DFT results

Calculations on Fe4Ni2AlGa (P-4m2) with r²SCAN-L yield a density of states within about 0.2 eV of the Fermi energy of 0.429 states/eV per atom, a spin polarization P close to the Fermi level of 3.72 % and a maximum local spin moment of 2.699 μ_B. With r²SCAN, we obtain for L12 titanium trialuminide (Pm3̄m) ([110] axis strained uniaxially by -1%) a density of 3.482 g/cc, an average nearest-neighbor distance ⟨d_NN⟩ of 2.768 Å, a shortest Al–neighbor distance in the first coordination shell of 2.768 Å, a longest Al bond length in the first coordination shell of 2.800 Å and an avg. transverse strain ε_T of 0.205 %. Measurements on unstrained TiAl3 (I4/mmm) find a density of 3.36 g/cm³. With PBEsol, we obtain for LuVNO (P4/mmm) (+4.5% biaxial strain in the (001) plane, other dimensions held) a maximum local spin moment of 2.082 μ_B, an E_strained − E_unstrained of 59.55 meV atom⁻¹ and a direction-averaged in-plane stress σ_ip (positive for tension) of 16.83 GPa. Calculations on Sr₂Au₃Ag₄ (Fmmm) with r²SCAN yield a longest Sr bond length in the first coordination shell of 3.801 Å. With PBEsol, we obtain for NiAs-type scandium monotelluride ([112̄0] axis strained uniaxially by -2.4%) a computed energy band gap of 0.0 eV. Calculations on C8H7Cl4N2O2 (P21/m) (at 1.5 GPa) with r²SCAN+D3(BJ) yield a lowest zone-center optical phonon frequency (negative if imaginary) of 40.39 1/cm. With r²SCAN, we obtain for a 2D form of indium(II) telluride (using the InSe cell parameters) a lowest zone-center optical phonon frequency (negative if imaginary) of 33.00 1/cm. Calculations on Ga₆P₂AsSb₃ (P3m1) (under biaxial strain of +1% in the (0001) plane) with LDA yield an E_strained − E_unstrained of 2.070 meV atom⁻¹ and a direction-averaged in-plane stress σ_ip (positive for tension) of 1.433 GPa. With PBEsol, we obtain for V₆AlGa (P4̄m2) (under biaxial strain of -0.5% in the (001) plane) a density of states within about 0.4 eV of the Fermi energy of 1.444 states/eV per atom, a spin polarization P close to the Fermi level of -3.32 %, a maximum local spin moment of 0.172 μ_B, an E_strained − E_unstrained of 0.219 meV atom⁻¹ and a direction-averaged in-plane stress σ_ip (positive for tension) of -0.546 GPa. Calculations on Ge₆SSe₂Te₃ (C2/m) (at a pressure of 1 GPa) with r²SCAN yield a longest Se bond length in the first coordination shell of 2.844 Å and a relative volume variation of -1.711 %. Calculations on C₇H₄Br₂O (P2₁/m) (under biaxial strain of +1.5% in the (010) plane) with LDA yield a directionally averaged hole effective mass (harmonic mean) of 1.556 m_0. With SevenNet-0 (machine-learned potential), we obtain for Co2AgS4 (Fd-3m) a G_H of 23.18 GPa, a Young's modulus (Voigt–Reuss–Hill average) of 64.40 GPa, a C11 of 118.0 GPa, a C12 of 86.18 GPa, a C44 of 29.81 GPa and a Poisson's ratio (Voigt–Reuss–Hill average) of 0.389. With PET-OMat-S (machine-learned potential), we obtain for Lu₃NiGa₂Mg₃ (P6̄2m) an E_form of -0.4 eV atom⁻¹. Calculations on OsCuC₅N₆O (I4mm) with PET-OMat-S (machine-learned potential) yield a bulk modulus B_0 of 37 GPa. Calculations on LiNbRuSi (F4̄3m) with PET-OMat-S+D3(BJ) (machine-learned potential) (remark: without LO-TO splitting) yield a top zone-centre optical mode of 473 1/cm. Calculations on LiMnSbO (Pmma) (using the LiMnAsO cell parameters) with PBEsol yield a density of states within about 0.4 eV of the Fermi energy of 0.287 states/eV per atom and a maximum local spin moment of 2.528 μ_B. Calculations on SnSSe (Pm) with B1WC yield a computed energy band gap of 1.4 eV. Experiment gives SnSSe (alloy, P-3m1) a band gap of 1.59 eV (nanostructure, diffuse reflectance). Calculations on zinc-blende boron nitride with PBEsol yield a cell volume per atom of 6 Å3/atom. In the lab, it shows a volume of 5.91 Å³/atom (diffraction). With PBEsol+D3(BJ), we obtain for RbKMg2BiSb (Amm2) (remark: doubtful: it includes the strain energy of another functional's geometry) an E_form of -0.6 eV atom⁻¹. Calculations on W₂CrTe₄Se₂ (P3m1) (spin polarisation off) with r²SCAN+rVV10 yield a lattice constant a of 3.440 Å, a cell length c of 21.21 Å, a density of 8.312 g/cc and an average nearest-neighbor distance ⟨d_NN⟩ of 2.635 Å. With EAM (force field), we obtain for Co₂PdFe₂ (C2/m) a G_H of 63.49 GPa, a Young's modulus (Voigt–Reuss–Hill average) of 171.5 GPa, a Poisson's ratio (Voigt–Reuss–Hill average) of 0.350, a longitudinal sound speed in the polycrystalline material of 5.430 km/s, an aggregate shear-wave velocity V_S of 2.606 km/s and a θ_D from elastic constants of 381.7 K. With LDA, we obtain for VSn₃Se₈ (P3̄m1) (under biaxial strain of -2.25% in the (0001) plane) a total magnetic moment per atom of 0.1 μB per atom. Calculations on perovskite SrVO₃ with vdW-DF2 yield a density of states within about 0.2 eV of the Fermi energy of 0.402 states/eV per atom, a spin polarization P close to the Fermi level of 47.80 % and a maximum local spin moment of 0.783 μ_B. With HSE06, we obtain for Na2SiAsP (Ima2) an electron effective mass m* of 0.60 m_0.